Simulation summary

Q: What does hybrid DFT (HSE06) give for Sr$_3$Ga$_3$Sn$_2$TaO$_{14}$ (space group #150)?
A: The total magnetic moment per atom is 0.00 μB per atom.

Q: What does DFT (r2SCAN) give for Ca$_{12}$Mg$_5$AuIr$_6$O$_{36}$ (space group #2)?
A: The mass per unit volume is 6.06 g cm⁻³, the energy relative to competing phases is 30 meV/atom and the E$_{coh}$ is 5.22 eV/atom.

Q: What does DFT (r2SCAN) give for NaTaO$_3$ (space group #167)?
A: The formation energy is -2.90 eV/atom.
When NaTaO3 (orthorhombic perovskite, Pnma) is measured, the formation enthalpy is -1378 kJ/mol (powder, 298 K, oxide melt solution calorimetry with thermochemical cycle).

Task: estimate the DD-RSH-CAM, as a correction to r²SCAN+rVV10 result for the (0 1 0) La$_2$GaN$_3$ surface (space group #15) (remark: about 1.5 eV more on a face of like energy).
Answer: ionisation energy (DD-RSH-CAM) 2.84 eV and electron affinity (EA) from the DD-RSH-CAM hybrid functional 0.10 eV

Task: estimate the DFT (r2SCAN) result for LiWSbO$_6$ (space group #113).
Answer: mass per unit volume 6.78 g cm⁻³, energy relative to competing phases 11 meV/atom and E$_{coh}$ 5.29 eV/atom

Q: What does DFT (r2SCAN) give for YTe$_2$ (space group #12)?
A: The formation energy is -1.36 eV/atom.

Task: estimate the DFT (r2SCAN) result for Mg$_2$CrVN$_4$ (space group #10).
Answer: formation energy -1.06 eV/atom

Task: estimate the HSE06, as a correction to r²SCAN+rVV10 result for the (1 0 1) Ac$_{16}$Ga$_8$AsN$_{23}$ surface (space group #3).
Answer: HSE06 ionization potential of the most stable surface 3.28 eV and depth of the HSE06 conduction band minimum below the vacuum level 1.26 eV

Task: estimate the DFT (r2SCAN) result for Ta$_3$C$_2$Sb$_2$ (space group #166).
Answer: mass per unit volume 10.93 g cm⁻³, energy relative to competing phases 89 meV/atom, E$_{coh}$ 6.73 eV/atom and D(E$_F$) 0.37 per eV per atom

Q: What does DFT (r2SCAN) give for the (001) surface of W24N47Cl (space group C2)?
A: The surface energy is 1.31 J m-2.

Q: What does r²SCAN+rVV10 give for the (0 1 1) Lu$_3$Pd surface (space group #62)?
A: The surface energy is 1.41 J m-2.

Q: What does DFT (r2SCAN) give for the (10$\bar{1}$0) V$_3$OsBe$_8$ surface (space group #156)?
A: The surface energy is 3.23 J m-2.